First-principles data

When Na3NiF6 [P21/c] is calculated with r2SCAN+U, the D_calc is 3.38 g/cm^3 and the energy above the lowest-energy combination of other phases is -5 meV atom⁻¹.
We ran r2SCAN on PdCo2FeN [P4/mmm, no. 123] and found that its formation enthalpy is -0.1 eV per atom.
When Co3ZrSi6 [Cmcm, no. 63] (no spin) is calculated with PBE, the formation enthalpy is -0.6 eV per atom.
When KNaEuTaO5 [P4/nmm] is calculated with the free ion's multiplets, the free-ion μ_eff of the f ion at 300 K is 3.1 Bohr magnetons.
We ran r2SCAN+rVV10 on ordered AgTe0.5S1.5 [P6_3cm, no. 185] and found that its D_calc is 5.70 g/cm^3, its energy above the lowest-energy combination of other phases is 60 meV atom⁻¹ and its atomisation energy per atom is 3.04 eV per atom.
We ran r2SCAN on vanadium oxyhydroxide [Pmn2_1, no. 31] and found that its spin polarisation of the current along its most favourable direction is 0.0 %, its maximal altermagnetic spin-splitting energy is 0.00 eV, its mean altermagnetic spin-splitting energy ⟨ΔE⟩ is 0.000 eV and its energy of the lowest non-altermagnetic order relative to the lowest altermagnetic order is -87.8 meV per magnetic atom.
We ran r2SCAN+U on Fe2LuO4 [P1, no. 1] and found that its largest site-resolved magnetic moment is 3.86 Bohr magnetons, its net magnetization is 0.00 T and its energy change from FM to the most stable non-FM ordering is -46 meV per magnetic atom. When Fe2LuO4 (charge-ordered layered rhombohedral-derived, R-3m) is measured, the saturation moment per atom is 0.4143 μB (magnetisation).
We ran r2SCAN+U on MnCaNaO4 [Fdd2, no. 43] and found that its volume is 14 Å³ per atom.